| compound | symmetry | system | theory | remark | result | lab value |
|---|---|---|---|---|---|---|
| Co6AlB6 | Cmmm | - | DFT-r2SCAN | - | mass density 6.99 g/cm^3; atomization energy per atom 5.57 eV per atom; DOS at the Fermi level 0.333 per eV per atom | - |
| PbAu2Br4 | #2 | - | r2SCAN+rVV10 | - | mass density 6.89 g/cm^3; energy above the convex hull of competing phases 39 meV atom⁻¹; atomization energy per atom 2.86 eV per atom | - |
| double perovskite Ba2CdTeO6 | - | - | DFT-r2SCAN | - | volume 14.7 Å³ per atom | - |
| ThHfTe5 | P21/m | start: r²SCAN | G0W0 from r2SCAN | - | minimum direct gap from r²SCAN-based G₀W₀ 1.25 eV; Eg,dir − Eg (G0W0 on r2SCAN) 0.10 eV | - |
| HfGeF8 | #15 | - | DFT-HSE06 | - | calculated smallest valence-to-conduction band separation at the same k-point 7.99 eV | - |
| Mn2V4O13 | P-1 | - | r2SCAN+U | - | ΔHf -2.21 eV per atom | - |
| Na2AgTaS4 | #82 | - | r2SCAN+rVV10 | - | volume 23.5 Å³ per atom | - |
| FeO(OH) | Pnma | - | r2SCAN+U | - | mass density 3.59 g/cm^3; energy above the convex hull of competing phases 63 meV atom⁻¹ | density 4.26 g/cm³ (goethite, printed as specific gravity) |
| Ni2MnO4 | #74 | - | r2SCAN+U | the magnetic order is undecided | maximum local moment m_max 2.64 μ_B; μ_0M_s 0.16 T; magnetic energy difference ΔE = E_other − EFM (lowest-energy other order) -48.4 meV per magnetic atom | - |
| YNiAs | P-62m | - | DFT-r2SCAN | - | net magnetic moment μ 0.00 μB/atom | - |
| RuBe2 | #189 | NM calculation | DFT-r2SCAN | - | mass density 6.94 g/cm^3; atomization energy per atom 5.06 eV per atom; DOS at the Fermi level 0.099 per eV per atom | - |
| Li4SmTl3 | Ima2 | - | DFT-r2SCAN | - | mass density 7.70 g/cm^3; energy above the convex hull of competing phases 61 meV atom⁻¹; DOS at the Fermi level 0.28 per eV per atom | - |
| NaInPo2 | #122 | - | r2SCAN+rVV10 | - | net magnetic moment μ 0.00 μB/atom | - |
| Li2BaPb | #59 | - | DFT-r2SCAN | - | K0 23 GPa | - |
| Cs2RbLaF6 | #225 | - | DFT-PBE | - | net magnetic moment μ 0.00 μB/atom | - |
| LiRhSiO4 | #74 | compare: mixture | DFT-PBEsol | - | volume calculated with the PBEsol functional 9.62 Å³ per atom; PBEsol formation energy -1.991 eV per atom | - |
| Sr3EuS4 | Pm-3m | - | DFT-PBE | - | ΔHf -2.16 eV per atom | - |
| CsAgTe2 | I4/mmm | - | r2SCAN+rVV10 | - | calculated band-gap energy 0.00 eV | - |
| U4Tc7Si6 | #229 | - | DFT-r2SCAN | - | mass density 10.88 g/cm^3; energy above the convex hull of competing phases -82 meV atom⁻¹; atomization energy per atom 6.11 eV per atom; DOS at the Fermi level 0.49 per eV per atom | - |
| LiSiBO4 | #152 | - | DD-r2SCANH | - | calculated band-gap energy 10.30 eV | - |
| D019 VCo3 | P63/mmc | - | DFT-r2SCAN | - | maximum local moment m_max 1.26 μ_B; μ_0M_s 0.54 T; magnitude of the spin polarisation of the Fermi-level density of states 61 % | - |
| Fe4Se5 | P4/n | - | DFT-r2SCAN | - | volume 24.2 Å³ per atom | - |
| KBe2(BO3)Cl2 | #155 | - | r2SCAN+rVV10 | - | ΔHf -2.59 eV per atom | - |
| barium hexafluorosilicate | #166 | - | DD-r2SCANH with spin-orbit coupling | - | lowest direct band-to-band transition energy minus band gap in DD-r2SCANH 0.00 eV | - |
| spinel MnSc2Se4 | - | - | DFT-r2SCAN | - | maximum local moment m_max 4.30 μ_B; μ_0M_s 0.00 T; magnetic energy difference ΔE = E_other − EFM (lowest-energy other order) -5 meV per magnetic atom | ordered moment 3.57 μB (for Mn, 1.25 K, neutron powder diffraction), saturation moment per atom 0.6786 μB (single crystal, in a saturating field, 0.5 K, pulsed-field magnetization to 23 T) |
| lithium thiophosphate | #121 | - | DFT-HSE06 | - | calculated band-gap energy 4.03 eV | - |
| Ra3(PO4)2 | #166 | - | DFT-r2SCAN | - | net magnetic moment μ 0.00 μB/atom | - |
| anti-Ruddlesden-Popper Ba4Sb2O | - | - | r2SCAN+rVV10 | - | ΔHf -1.81 eV per atom | - |
| Cu2FeTiS4 | #115 | - | DFT-r2SCAN | - | ΔHf -0.75 eV per atom | - |
| NiMnAl2O6 | #146 | - | r2SCAN+U | - | calculated smallest valence-to-conduction band separation at the same k-point 2.32 eV | - |
| KLiCu2Te2 | #164 | - | r2SCAN+rVV10 | - | calculated band-gap energy 1.16 eV | - |
| Pb5O4S | P4/nmm | - | r2SCAN+rVV10 | - | volume 21.5 Å³ per atom | - |